First-principles data

Y2Rh5P2 (P4/mmm), neutral Y vacancy (16-fold site), 36-atom cell by r2SCAN -> average outward displacement of the defect's nearest neighbors -0.017 Å, maximum host-atom displacement 0.039 Å
β-bismuth tantalate by r2SCAN -> formation enthalpy -2.4 eV/atom
trigonal Co2Ni3Cu (P-3m1, #164), (0001)-oriented surface, t_film = 18.2 Å by PBEsol -> vacuum work function 5.1 eV
triclinic V2Pt3Se5Te5 (P1, #1), neutral vacant Pt site (Va_Pt) (site 1 of 3), 30 atoms per supercell, pure elements as reference by rVV10 -> defect formation enthalpy ΔHf 1.4 eV
hexagonal CePd2In (P63/mmc, #194) by SOGGA -> mean density of states in a window of roughly ±0.4 eV centred on EF 2.544 states/eV per atom, spin polarisation of the electronic states near the Fermi level 36.97 %, highest spin magnetic moment among all atomic sites 0.434 μ_B [experiment: ordered moment 0.11 μB (for Ce, In NMR and NQR in the antiferromagnetic state)]
tetragonal Ti3Sb (I4/mcm, #140), (1 0 1)-oriented surface, t_film = 9.3 Å by r2SCAN -> mean nearest-neighbour distance 2.694 Å, film thickness (nucleus to nucleus) 7.965 Å, smallest interatomic separation 2.600 Å
Ca2AlGaAs2O2 (Cm) by MACE-MPA-0+D3(BJ) (machine-learned potential) -> formation enthalpy -1.8 eV/atom
tetragonal YZrN2 (P4/mmm, #123), Y-site Ti (Ti_Y), 1 out of 8 by LDA (remark: doubtful: it includes the strain energy of another functional's geometry) -> energy of substitution 0.3 eV
VPt8, slab model of the (110) surface, t ≈ 12 Å, outermost Pt atoms replaced with Ni by PBEsol -> theoretical band gap Eg 0.0 eV
trigonal CsKSeF6 (P312, #149), neutral Se self-interstitial (Se_i), supercell of 27 atoms by GW (G0W0@r2SCAN) -> theoretical ε(lowest unoccupied) − ε(highest occupied) 3.767 eV
monoclinic NbW3SSe7 (Pm, #6), neutral vacant W site (Va_W) (site 1 of 3), supercell of 24 atoms by r2SCAN+rVV10 (remark: doubtful: the cell, or its vacuum, may be too small for this result) -> average outward displacement of the defect's nearest neighbors 0.092 Å, maximum host-atom displacement 0.512 Å
trigonal TiMnTe4 (P-3m1, #164), Te-site Sb (Sb_Te) (next to 3 Ti), 1 out of 16 by LDA -> mean density of states in a window of roughly ±0.4 eV centred on EF 0.670 states/eV per atom, spin polarisation of the electronic states near the Fermi level -19.54 %, total spin moment per cell 10.82 μ_B, highest spin magnetic moment among all atomic sites 2.869 μ_B
rhombohedral HgGeF6 (R-3, #148) by r2SCAN -> lattice constant a 5.107 Å, c-axis length 14.24 Å
tetragonal Nb3Ir4Zn (P4/mmm, #123), (1 1 0)-oriented surface, t_film = 10.1 Å by HSE12 -> vacuum work function 4.5 eV
tetragonal TiNb4C4 (I4/m, #87) by PBEsol -> mean density of states in a window of roughly ±0.4 eV centred on EF 0.432 states/eV per atom
monoclinic KLaTi2O6 (C2/m, #12), O-site N (N_O) (4-fold site), 1 out of 18 by r2SCAN -> energy of substitution 5.3 eV
tetragonal Sc2GaAl3N6 (P4mm, #99), Sc-site Y (Y_Sc) (site 1 of 2), 1 out of 8 by DD-r2SCANH -> theoretical maximum gap around the Fermi energy 2.116 eV, theoretical ε(lowest unoccupied) − ε(highest occupied) 2.116 eV
monoclinic Zr3Se4 (C2/m, #12) by r2SCAN -> smallest interatomic separation 2.681 Å
trigonal AuCuIn2Sn4 (P3m1, #156), neutral In on the Sn site (In_Sn) (next to 3 Cu), 32 atoms per supercell, pure elements as reference by PET-MAD-S 1.6 (machine-learned potential) -> defect formation enthalpy ΔHf -0.2 eV
rhombohedral FeGa (R-3m, #166), Fe-site Cu (Cu_Fe) (site 1 of 3), 1 out of 13 by PBEsol -> energy of substitution 0.7 eV
NaAlAsO4F (C2/c) by HSE06 -> theoretical band gap Eg 5.9 eV
BaPd5 (P6/mmm), Sr substituting for Ba, 1 in 6 by r2SCAN -> energy of substitution -0.1 eV
tetragonal MgPd4Ag4 (I4/mmm, #139) by LDA (VWN) -> theoretical band gap Eg 0.0 eV
tetragonal TiTaMo2 (P4/mmm, #123), Ta-site Sc (Sc_Ta), 1 out of 8 by PET-MAD-S 1.6 (machine-learned potential) -> energy of substitution 1.3 eV